compound; space group; case; method; remark; result; lab value
α-quartz SiO2; -; -; non-SCC DFTB (tight binding); -; atomic volume 12.3 A^3/atom; volume 12.54 Å³/atom (diffraction)
monoclinic ordered TiNiSn0.25Ge0.25Si0.5; No. 6; -; PET-OMat-S (machine-learned potential); -; E_f -0.64 eV atom⁻¹; -
tetragonal sodium aluminum germanide (NaAlGe); No. 129; -; PBE+D3(BJ); doubtful: it includes the strain energy of another functional's geometry; E_f -0.20 eV atom⁻¹; -
CoCu; R-3m; (11-20) surface, 6.1 Å film; PET-OMat-S (machine-learned potential); -; γ_surf 2.02 J/m2; -
YGaAlN3; P21; -; PBE; without LO-TO splitting; ω_max(Γ) 691 1/cm; -
antiperovskite Na3OBr; -; -; TASK; -; "theoretical largest spacing between adjacent energy levels near the Fermi level 4.308 eV; theoretical electronic gap between occupied and empty levels 4.308 eV"; -
D023 TiAl3(100) slab; -; 5.8 Å film; MEAM (force field); -; γ_surf 1.50 J/m2; -
SiGe3; P-4m2; -; GFN1-xTB (tight binding); -; "Hill shear modulus 35.83 GPa; Hill-averaged Young's modulus 92.28 GPa; enthalpy of mixing ΔH_mix with respect to pure Fd-3m silicon and Fd-3m germanium -34.92 meV atom⁻¹; VRH Poisson's ratio 0.288; polycrystalline longitudinal sound velocity 5.284 km/s; polycrystalline shear wave velocity 2.885 km/s"; -
orthorhombic potassium tin oxide (K2SnO3); No. 62; neutral O vacancy defect (VO) (next to 1 Sn), 24-atom cell; PBEsol; -; "theoretical largest spacing between adjacent energy levels near the Fermi level 1.719 eV; theoretical electronic gap between occupied and empty levels 1.719 eV"; -
antifluorite Na2S; -; -; PBEsol; -; theoretical Eg^dir 2.345 eV; -
monoclinic indium sulfide (InS); No. 12; neutral S on the In site (SIn), under +1% of biaxial strain in the (001) plane, 36-atom cell; PBE+D3(BJ); -; "total spin moment per cell 0.936 μ_B; maximum spin magnetic moment on a single atom 0.164 μ_B"; -
rhombohedral ordered Cd0.4Hg0.2Zn0.4S(11-20) slab; No. 160; 8.0 Å film; r2SCAN; -; EA 4.23 eV; -